Computed values

crystal	symmetry	system	theory	volume [Å3/atom]	measured
Hg<sub>5</sub>Se<sub>2</sub>Te<sub>3</sub>	R3m, no. 160	-	PBEsol	32.3	-
L12 MnNi<sub>3</sub>	-	-1% (111) biaxial strain	MEAM (force field)	11.1	unstrained MnNi3 (Pm-3m): volume = 11.60 Å³/atom (diffraction)
LiNaNbO<sub>6</sub>Ta	R3, no. 146	-3% (11-20) biaxial strain	PBE	11.3	-
FeSi-type ruthenium monosilicide	-	-0.75% (001) biaxial strain	r2SCAN	12.9	-
NaCl-type thallous iodide	-	+0.5% (001) biaxial strain	PET-OMat-S (machine-learned potential)	45.5	unstrained TlI (Pm-3m): volume = 36.99 Å³/atom (diffraction)
Y<sub>2</sub>O<sub>3</sub> (yttrium(III) oxide)	P-42<sub>1</sub>c, no. 114	-	MACE-MPA-0 (machine-learned potential)	18.5	Y2O3 (Ia-3): volume = 15.07 Å³/atom (298 K, diffraction)
intermetallic TiRhCu<sub>2</sub>Al<sub>8</sub>	P422, no. 89	-	PBEsol	15.5	-
CO<sub>4</sub>Si	F-43m, no. 216	-	PBE+U	13.8	-